Computed values

| compound | space group | system | functional | remark | result | experiment |
|---|---|---|---|---|---|---|
| zinc-blende InP | - | -4.5% biaxial strain in (001), no Poisson relaxation | Vashishta (force field) | - | strain-induced change in total energy 58.67 meV atom⁻¹; half-trace of the in-plane stress tensor (compression negative) -9.279 GPa | - |
| Ca2HgH6 | I4/mmm | - | LDA | - | E_f -0.5 eV per atom | - |
| BaCaYAsO6 | F-43m | - | MACE-MPA-0 (machine-learned potential) | - | atomic volume 14 Å³/atom | - |
| Hf2TiNbN4 | No. 47 | +1% (100) biaxial strain | GGA-PBEsol | - | atomic volume 11 Å³/atom | - |
| SrC2-II | C2/c | - | GGA-PBE | without LO-TO splitting | maximum zone-center phonon frequency (no LO-TO splitting) 1866 cm-1 | SrC2 (I4/mmm): highest zone-centre phonon = 1850 cm⁻¹ (powder) |
| Co2C | Pnnm | +2.4% biaxial strain in the (001) plane | PET-OMAD-S (machine-learned potential) | - | strain-induced change in total energy 12.94 meV atom⁻¹; half-trace of the in-plane stress tensor (compression negative) 9.152 GPa | - |
| Na5AgF6 | No. 10 | [100] axis strained uniaxially by +0.8% | PBE+D3 | doubtful | harmonic average of the effective mass of holes over crystal directions 9.181 mₑ | - |
| MnP2GeS6 | - | 2D slab, in the unit cell of MnP2GeSe6 | GGA-PBE | - | CBM depth below vacuum 4.6 eV | - |
| CdZnS2 | No. 156 | in the unit cell of CdZnSe2 | LDA | - | bulk modulus B0 37 GPa | - |
| Fe12Ni11C6 | No. 225 | - | GGA-PBE | - | a 10.39 Å | - |
| CoPt2NiAl4 | No. 107 | - | LDA | - | calculated energy band gap 0.0 eV | - |
| MoSeS | P-6m2 | - | LDA | doubtful: it includes the strain energy of another functional's geometry | E_f -0.9 eV per atom | - |
| TaNb3N4 | Pmm2 | +4.5% biaxial strain in the (001) plane | GGA-PBEsol | - | longest Ta–X distance (X = first-shell neighbor) 2.286 Å; strain along the (001) plane normal -2.286 % | - |
| Ca3BPO3 | No. 194 | - | SevenNet-0 (machine-learned potential) | - | lowest Γ-point phonon frequency excluding acoustic modes (imaginary reported as negative) 74.54 cm-1 | - |
| Hf3Zr2Se10 | No. 164 | +1% (0001) biaxial strain | HSE06@PBE | - | calculated energy band gap 1.0 eV | - |
| LuGa2AlO6 | No. 146 | - | r²SCAN | - | conduction-band effective mass 0.32 mₑ | - |
| ReMoSe4 | No. 187 | - | PBE+D3(BJ) | - | electronic DOS in a window of about ±0.2 eV centered on the Fermi energy 0.561 states/eV per atom | - |
| La2O2Sb2Se3S | - | sheet | HSE | doubtful: the gap is so narrow that the bands may be crossed or inverted | calculated energy band gap 0.1 eV | - |
| WMoSi4 | No. 65 | - | LDA | - | lowest Γ-point phonon frequency excluding acoustic modes (imaginary reported as negative) 178.9 cm-1 | - |
| Al3InN4 | No. 8 | [010] axis strained uniaxially by +1.5% | r²SCAN | - | longest In–X distance (X = first-shell neighbor) 2.126 Å; ⟨ε⊥⟩ -0.383 % | - |
| CuAu-ordered GaAlN2 | - | - | MACE-MPA-0+D3(BJ) (machine-learned potential) | - | E_f -1.1 eV per atom | - |
| BiAlPAs | No. 25 | - | SevenNet-l3i5 (machine-learned potential) | - | E_f -0.1 eV per atom | - |
| Sr2CdTeS6 | I4/m | - | LDA | - | calculated energy band gap 0.0 eV | - |
| CsKO | F-43m | +1.6% biaxial strain in the (111) plane | PBE+D3(BJ) | - | strain-induced change in total energy -0.026 meV atom⁻¹; half-trace of the in-plane stress tensor (compression negative) -0.030 GPa | - |
| Hf2Ta3N5 | No. 166 | in the unit cell of Hf2W3N5 | GGA-PBEsol | - | ⟨dNN⟩ 2.192 Å; ⟨d⟩ from the Ta site to its 6 NNs 2.183 Å | - |
| HfTiVN3 | No. 164 | - | PET-OMAD-S (machine-learned potential) | - | E_f -1.7 eV per atom | - |
| RuIrO4 | No. 65 | -2.4% (010) biaxial strain | GGA-PBEsol | - | atomic volume 10 Å³/atom | - |
| CsMnBO3 | No. 198 | - | PBE+U | - | E_f -2.4 eV per atom | - |
| HInO2 | No. 31 | -2.4% (001) biaxial strain | GGA-PBE | - | atomic volume 10 Å³/atom | unstrained HInO2 (Pmn21): volume = 9.80 Å³/atom (diffraction) |
| Pb2ZrTiO6 | I4/m | - | optB86b-vdW | doubtful | conduction-band effective mass 0.81 mₑ | - |
| CuO | No. 131 | - | r²SCAN | - | electronic DOS in a window of about ±0.2 eV centered on the Fermi energy 0.546 states/eV per atom; average vF 3.013 10⁵ m/s | - |
| Cu | Fm-3m | -3% biaxial strain in the (110) plane | GGA-PBE | - | electronic DOS in a window of about ±0.2 eV centered on the Fermi energy 0.298 states/eV per atom; average vF 10.99 10⁵ m/s; half-trace of the in-plane stress tensor (compression negative) -6.724 GPa | - |